According to revPBE+D3(BJ), eta-AuSn4 [Ccce] (remark: doubtful) has a density of states within about 0.2 eV of the Fermi energy of 0.426 states/eV per atom.

At the HSE06@PBE level, spinel ZnAl₂S₄ shows a calculated direct band gap of 3.439 eV.

At the DFT (PBE) level, RuCo₂Ni₂Si₁₀ [I4mm, #107] (at 12 GPa) shows a volume of 13 Å³/atom.

According to PET-OMat-S (machine-learned potential), MgCdZn2S4 [P3m1] (P3m1 order with 30% unlike pairs) has an energy relative to the P3m1 ordering with 20% unlike pairs of 2.509 meV atom⁻¹.

At the LAK level, MgZnTe₂ [P3m1, #156] (+3% biaxial strain in the (11-20) plane) shows a volume of 34 Å³/atom.

According to DFT (PBEsol), alpha-B [R3̄m, #166] has a calculated band gap of 1.3 eV. In the lab, B (β-rhombohedral, R-3m) shows a band gap of 1.56 eV.

At the HSE06@PBE level, WSeTe [P6₃mc, #186] shows a calculated direct band gap of 1.850 eV.

According to DFT (PBE), TaWMo2 [Fm-3m] has a volume of 16 Å³/atom.

According to DFT (PBEsol), CoZnO₂ [Cm, #8] has a spin polarisation in the vicinity of the Fermi level of -88.79 % and a maximum site-projected spin moment of 2.503 μ_B.

At the r2SCAN meta-GGA level, Ge2Sb2Se2Te3 [Cm] (-0.75% biaxial strain in the (100) plane) shows a volume of 30 Å³/atom.

According to DFT-LDA, VSnS4 [P3m1] (+0.5% biaxial strain in the (0001) plane) has a magnetic moment per atom of 0.2 μB per atom.

According to TPSS, Mo2GeSi3 [Amm2] has a density of states within about 0.2 eV of the Fermi energy of 0.087 states/eV per atom.

At the DFT (PBE) level, MgZnSc₄N₄F₄ [F4̄3m, #216] shows a volume of 13 Å³/atom.

At the DFT (PBE) level, Hf₅Co₄Ni [P4/mmm, #123] shows a density of states within about 0.2 eV of the Fermi energy of 0.876 states/eV per atom, a spin polarisation in the vicinity of the Fermi level of -4.62 % and a maximum site-projected spin moment of 0.775 μ_B.

At the DFT-LDA level, Rb₂LiBiCl₆ [P4/mmm, #123] shows a crystal density of 3.516 g cm⁻³, a mean distance to the closest neighbouring atom of 2.720 Å, a lattice constant a of 5.227 Å, a c lattice constant of 10.36 Å and a mean distance d_avg of the 17 nearest atoms from the Rb site of 3.832 Å.

At the DFT (PBEsol) level, corundum-type Ti2O3 [R-3c] (+1% biaxial strain in the (0001) plane) shows a volume of 10 Å³/atom. Measurements on unstrained Ti2O3 (R-3c) find a volume of 10.53 Å³/atom (diffraction).